Simulation summary

chalcopyrite zinc silicon diarsenide (space group I-42d) / HSE06+D3 / heat of formation: -0.2 eV/atom [lab value: formation enthalpy = -92.9 kJ/mol, or -0.241 eV/atom]
Y12Co6Te (space group Im-3) / DFT (r2SCAN) / crystal density: 5.54 g cm⁻³ / formation energy with respect to competing phases: 31 meV/atom / atomisation energy per atom: 4.43 eV/atom / N(E<sub>F</sub>): 0.57 per eV per atom
ordered SrSe<sub>0.25</sub>S<sub>0.75</sub> (space group C2/m) / DFT (r2SCAN) / average volume per atom: 28 Å3/atom
Ca2 Ir3 Mn1 (space group R-3m) / DFT (r2SCAN) / maximum local magnetic moment: 3.61 μ_B / saturation magnetization: 0.00 T / absolute value of the spin polarization at E<sub>F</sub>: 0.00 % / magnetic energy difference ΔE = E<sub>other</sub> − E<sub>FM</sub> (lowest-energy other order): -38 meV per magnetic atom
Zr2MoIn (space group P4/mmm) / DFT (r2SCAN) / relative mass taken up as H<sub>2</sub> in the first step: 0.13 %
B1 Ge1 Ni4(201) (space group P2<sub>1</sub>/m), spin-paired calculation / DFT (r2SCAN) / work function φ: 4.7 eV
N2 Zn1 Zr1 (space group I4<sub>1</sub>/amd) / hybrid DFT (HSE06) / calculated band gap E<sub>g</sub>: 1.8 eV
La2Cu6P5 (space group I4/mmm) / DFT (r2SCAN) / heat of formation: -0.7 eV/atom
rock-salt scandium(III) nitride (space group Fm-3m) / DFT (r2SCAN) / crystal density: 4.30 g cm⁻³ / formation energy with respect to competing phases: -280 meV/atom / atomisation energy per atom: 6.59 eV/atom [lab value: density = 4.21 g/cm³ (B1), cohesive energy = 6.7 eV per atom (rock-salt)]
ZrS2Br2 (space group C2/m) / diffusion Monte Carlo on cohesion (with LDA's fixed nodes) / atomisation energy per atom calculated with diffusion QMC: 4.309 eV/atom
monoclinic diarsenic tritelluride / r²SCAN+rVV10 / B<sub>0</sub>: 26 GPa [lab value: bulk modulus = 24 GPa (powder, high-pressure X-ray diffraction)]
Ca3 Cr1 N3 (space group Cmcm) / DFT (r2SCAN) / heat of formation: -1.1 eV/atom
Ni1 Ru1 Sc1 (space group Imma) / DFT (r2SCAN) / shear modulus of elasticity: 67 GPa / Young's modulus E: 178 GPa
C1 Cr3 Ge1 (space group Cmcm), j: 0.45, double counting: fixed, bands: r2scan, kelvin: 600 / r²SCAN+DMFT at 600 K with J = 0.45 eV and a fixed double counting, paramagnetic / paramagnetic DMFT band gap: 0.0 eV / m*/m<sub>DFT</sub> from DMFT: 1.41 / DMFT Sommerfeld coefficient per mole of formula units: 20.6 mJ/(mol K²)
P2 Ti1 W1(110) (space group Imm2) / DFT (r2SCAN) / work function φ: 4.2 eV
Ag1 As1 In2 Se2 (space group Cm) / derived from the RPA on the volume (on r²SCAN's orbitals) / density calculated in the random-phase approximation: 5.65 g cm⁻³
F7 Mn2 Rb3 (space group I4/mmm) / r²SCAN+U / maximum local magnetic moment: 4.24 μ_B / saturation magnetization: 0.00 T / magnetic energy difference ΔE = E<sub>other</sub> − E<sub>FM</sub> (lowest-energy other order): -24 meV per magnetic atom
Ag1 Pt2 Se3 (space group P-3m1) / r²SCAN+rVV10 / B<sub>0</sub>: 72 GPa
Ac1 Fe1 O3 (space group Pm-3m) / r²SCAN+U / B<sub>0</sub>: 184 GPa
Cu2 Te3 (space group C2/m) / rev-vdW-DF2 / average volume per atom: 23 Å3/atom
trisilver arsenate (space group P-3m1), permittivity: HSE06 / an optimally tuned hybrid (PBE-based, from HSE06's permittivity, with a spin-orbit correction) / calculated E<sub>g</sub>^dir − E<sub>g</sub> (optimally tuned hybrid): 0.48 eV
potassium tetrahydroaluminate (space group Pnma) / DFT (r2SCAN) / average volume per atom: 15 Å3/atom [lab value: volume = 16.02 Å³/atom (diffraction)]
Ba1 Ge1 Mn1 S4 (space group Fdd2) / r²SCAN+rVV10 / maximum local magnetic moment: 4.17 μ_B / saturation magnetization: 0.00 T / magnetic energy difference ΔE = E<sub>other</sub> − E<sub>FM</sub> (lowest-energy other order): -10 meV per magnetic atom
La2Ni2O5 (space group C2/c) / r²SCAN+U / maximum local magnetic moment: 1.62 μ_B / saturation magnetization: 0.00 T / magnetic energy difference ΔE = E<sub>other</sub> − E<sub>FM</sub> (lowest-energy other order): -25 meV per magnetic atom